Simulation summary

We ran DFT-PBE on Ta5NbP6 (P-6) and found that its mass density is 8.998 g/cc, its average nearest-neighbor distance ⟨dNN⟩ is 2.448 Å, its lattice constant a is 6.193 Å, its c lattice constant is 6.576 Å and its mean P-site bond distance (CN = 5) is 2.504 Å.
We ran DFT (LDA) on cubic SrTiO3 (biaxially strained by -1% in the (001) plane) (remark: without LO-TO splitting) and found that its highest Γ-point phonon frequency is 588 cm-1. Experimentally, unstrained SrTiO3 (cubic perovskite, Pm-3m) has a highest zone-centre phonon of 546 cm⁻¹ (earlier experimental reports).
When NiPtAsI (P3m1) (pressurized to 6 GPa) is calculated with MACE-MPA-0 (machine-learned potential) (remark: doubtful: it relaxed to a cell whose proportions differ from the given one's by over 8%), the average volume per atom is 18.7 Å³/atom.
We ran GFN1-xTB (tight binding) on wurtzite AlAs (P63mc) (+3.6% biaxial strain in the (10-10) plane) and found that its strain-induced change in total energy is 19.95 meV atom⁻¹ and its mean biaxial stress (tension positive) is 3.947 GPa.
When V3AlC2 (P6_3/mmc) is calculated with optB88-vdW, the D(E) averaged from about 0.4 eV below to about 0.4 eV above EF is 0.517 states/eV per atom.
When ZnSnO3 (R-3) (cell parameters taken from ZnGeO3) is calculated with rigid-ion Morse (force field), the bulk modulus K is 325 GPa.
When Al2AsSb (P-4m2) is calculated with DFT-PBE, the hole effective mass (harmonic mean over directions) is 0.193 m₀.
When In6GaBN8 (P-42m) is calculated with MACE-MPA-0 (machine-learned potential), the average volume per atom is 13.7 Å³/atom.
When B2 LiMg (Pm-3m) is calculated with PET-MAD-S 1.6 (machine-learned potential), the bulk modulus K is 26 GPa.
We ran DFT-PBE on Cu2InAlS4 (I-4) (biaxially strained by -2% in the (001) plane) and found that its calculated band-gap energy is 0.75 eV.
When NbGa3 (I4/mmm) (at 15 GPa) is calculated with DFT-r2SCAN (remark: without LO-TO splitting), the highest Γ-point phonon frequency is 290 cm-1.
When GeSi5N8 (I-4) (biaxially strained by -0.8% in the (001) plane) is calculated with DFT-PBEsol, the calculated band-gap energy is 3.61 eV.